DFT results

* TbRu2B2 (No. 139), -1.5% [110] uniaxial strain, lateral dimensions fixed: HSEsol density of states within about 0.2 eV of the Fermi level 0.271 states/eV per atom, spin polarisation near the Fermi level 8.88 %, largest spin moment on one atom 6.053 μB
* zinc-blende AlAs (No. 216), biaxial ε_∥ = +1%, (111) plane: DFT-PBEsol static dielectric constant 11.7 [experiment: unstrained AlAs (zincblende, F-43m): static permittivity 10.1 (300 K)]
* Mn2CoAl (No. 216), +1% [001] uniaxial strain, lateral dimensions fixed: MACE-MPA-0 (machine-learned potential) energy relative to the unstrained cell 0.631 meV/atom, uniaxial stress, positive in tension 1.695 GPa
* BaB2HfO6 (R-3): hybrid DFT (HSE06) bulk modulus 99 GPa
* Tl2MoO2S2 (No. 15), lattice parameters set to K2MoO2S2 values: HSE12s computed band gap 2.72 eV
* MnGaGe (No. 129), -0.8% uniaxial strain parallel to [100]: MACE-MPA-0 (machine-learned potential) lowest optical phonon at the zone centre (negative if imaginary) 95.85 cm⁻¹
* BaO4IBr (No. 41): DFT (r2SCAN) formation energy -1.00 eV/atom
* Na2SrPbCl6 (R3), +3.38% shear strain between [11-20] and [1-100]: DFT-PBEsol energy relative to the unstrained cell 0.716 meV/atom, shear stress 0.242 GPa
* Ta2VN3 (No. 190): DFT (r2SCAN) resistivity from phonons at 300 K (in the basal plane) 19.23 μΩ cm, resistivity from phonons at 300 K (along c) 16.57 μΩ cm, electron-phonon coupling constant λ 0.102, electrons' mean free path at 300 K 22.93 nm
* Ti3Ir (No. 63): DFT-PBEsol elastic Debye temperature 390.4 K [experiment: Ti3Ir (Pm-3n): Debye temperature 239 K (polycrystal, calorimetric, T³ term of the low-temperature heat capacity)]
* LaAuGe2 (No. 166): PET-OMat-S (machine-learned potential) formation energy -0.59 eV/atom
* SnGeSTe (No. 8): CAM-B3LYP computed band gap 2.82 eV